Simulation summary

Magnéli phase V₅O₉ was studied in HSEsol, where its spin contribution to the V magnetic moment equals 1.49 μB. When Bi2S3 (Pnma) is measured, the volume is 25.11 Å³/atom (diffraction). bismuthinite (Bi₂S₃) was studied in vdW-DF-cx, where its mean atomic volume equals 24.3 Å3/atom. rock-salt CsH (space group Fm-3m) was studied in SCAN, where its isotropic shear modulus equals 6.73 GPa, its isotropic Young's modulus equals 16.6 GPa, its orientation-averaged Poisson's ratio equals 0.230, its elastic constant C11 equals 26.0 GPa, its elastic constant C12 equals 2.4 GPa and its elastic constant C13 equals 2.4 GPa. In the lab, Cu12Sb4S13 (I-43m) shows a = 10.34 Å (tetrahedrite). Within r²SCAN-L, Cu₁₂Sb₄S₁₃ tetrahedrite is found to have a lattice constant a of 10.349 Å. In the lab, Er2CdS4 (Fd-3m) shows a = 11.198 Å (spinel). spinel Er₂CdS₄ was studied in r²SCAN+D4, where its lattice constant a equals 11.121 Å. monoclinic Sn₂P₂Se₆ (space group No. 14) was studied in rVV10, where its ΔHf equals -0.24 eV atom⁻¹. Measurements on DyNiSb (F-43m) find a band gap of 0.13 eV (quoted experiment). Within HSE06, half-Heusler DyNiSb (on the r2SCAN structure) (remark: 4f levels left out) is found to have a theoretical VBM–CBM gap of 0.45 eV. Experimentally, Ti5Ge3 (P63/mcm) has a = 7.556, c = 5.223 Å (polycrystal, powder XRD). Ti5Ge3 (space group P63/mcm) was studied in optB86b-vdW, where its lattice constant a equals 7.534 Å and its lattice constant c equals 5.172 Å. Measurements on YTiO3 (Pnma) find a = 5.672 Å (295 K, X-ray diffraction, on the paper's own axes). perovskite YTiO₃ (space group No. 62) was studied in revTPSS, where its lattice constant a equals 5.720 Å, its cell parameter along the b axis equals 7.598 Å and its lattice constant c equals 5.300 Å. Within vdW-DF2, alunite (KAl₃(SO₄)₂(OH)₆) is found to have an isotropic shear modulus of 47.7 GPa, an isotropic Young's modulus of 114 GPa, an orientation-averaged Poisson's ratio of 0.189, an elastic constant C11 of 170 GPa, an elastic constant C12 of 44.6 GPa and an elastic constant C13 of 26.5 GPa. Within r²SCAN+rVV10, ZrB12 (space group Fm-3m) is found to have a cohesive energy of 6.51 eV atom⁻¹. Within rev-vdW-DF2, Hf2SnC MAX phase (space group P63/mmc) is found to have a mean atomic volume of 17.2 Å3/atom. Measurements on YSb (Fm-3m) find a bulk modulus of 66 GPa (NaCl type). rock-salt YSb (space group No. 225) was studied in PBE+D3, where its bulk modulus K equals 66 GPa. When Li2MoO3(TeO3) (P21/c) is measured, the volume is 12.17 Å³/atom (293 K, diffraction). monoclinic Li₂MoO₃(TeO₃) (space group No. 14) was studied in MS2, where its mean atomic volume equals 12.1 Å3/atom. Experimentally, PbF2 (Fm-3m) has a zone-centre TO phonon of 102 cm⁻¹ (fluorite, infrared-active F1u mode). PbF2 (space group Fm-3m) was studied in vdW-DF3-opt2, where its νTO(Γ) equals 114 cm⁻¹. Measurements on SbSI (phase not stated) find an electronic permittivity of 10 (along c, 295 K). paraelectric SbSI (on the r2SCAN+rVV10 structure) was studied in PBEsol (remark: on the structure from r²SCAN+rVV10), where its electronic part of the relative permittivity (εel) equals 10.3. Experiment gives Li2In2GeSe6 (Cc) a volume of 25.68 Å³/atom (296 K, diffraction). Within BEEF-vdW, monoclinic Li₂In₂GeSe₆ (space group No. 9) is found to have a mean atomic volume of 27.6 Å3/atom. Experimentally, CsCuZrS3 (Cmcm) has a band gap of 1.42 eV (diffuse reflectance). orthorhombic CsCuZrS₃ (space group No. 63) (on the r2SCAN structure) was studied in an optimally tuned hybrid with spin-orbit coupling, where its theoretical VBM–CBM gap equals 1.85 eV. Within revPBE+D3, layered LiCoO2 (space group R-3m) (remark: the highest polar mode's) is found to have a νTO(Γ) of 533 cm⁻¹. In experiments on Li2CO3 (C2/c), the volume is 9.74 Å³/atom (diffraction). Within HSEsol, zabuyelite (Li₂CO₃) (space group No. 15) is found to have a mean atomic volume of 9.5 Å3/atom. calcite-type FeBO3 (space group R-3c) (on the r2SCAN+U structure) was studied in HSE06, where its theoretical VBM–CBM gap equals 3.67 eV. In experiments on RbSb (P212121), a = 7.315, b = 7.197, c = 12.815 Å (on the paper's own axes). Within r2SCAN, RbSb (space group P212121) is found to have a lattice constant a of 7.259 Å, a cell parameter along the b axis of 7.410 Å and a lattice constant c of 12.917 Å. Within PBEsol+U, CdCl2-type NiI2 (space group R-3m) (remark: on the crystal relaxed again in that, with a U of 6.2 eV on Ni) is found to have an electronic part of the relative permittivity (εel) of 6.46. wolframite-type MnMoO4 (space group P2/c) was studied in B3LYP, where its theoretical direct band gap equals 3.13 eV.